Computed values

* triclinic NbIO₄F₂ (No. 1): SevenNet-0+D3(BJ) (machine-learned potential) volume 15.1 Å³/atom
* Ta2NbWAg2 (Cmmm): optPBE-vdW volume 18.0 Å³/atom
* tetragonal beryllium selenate (BeSeO₄) (No. 82): LDA volume 12.4 Å³/atom
* orthorhombic titanium trisulfide (TiS₃) (No. 63): LDA volume 17.4 Å³/atom [expt.: TiS3 (P21/m): volume = 18.12 Å³/atom (293 K, diffraction)]
* monoclinic Mg₂SnTe₂Se₂ (No. 3), at 6 GPa: HSE06 volume 27.2 Å³/atom
* hexagonal Hf₂TiS₃ (No. 190): HSE06 volume 16.3 Å³/atom
* tetragonal CaTiPt₂Sn (No. 119): PET-MAD-S 1.6 (machine-learned potential) volume 20.8 Å³/atom
* rock-salt niobium monocarbide (No. 225): HSE06 volume 11.0 Å³/atom [expt.: volume = 11.16 Å³/atom (diffraction)]
* tetragonal PtNiAl₂ (No. 123): r2SCAN volume 13.1 Å³/atom
* tetragonal Cu₂Bi₂O₂SSe (No. 99), -2.4% uniaxial strain along [001]: MACE-MPA-0+D3(BJ) (machine-learned potential) volume 16.2 Å³/atom
* TaMoAuPt (Pmmm): r2SCAN volume 16.1 Å³/atom
* monoclinic YScIn₂N₄ (No. 12): r2SCAN+rVV10 volume 12.7 Å³/atom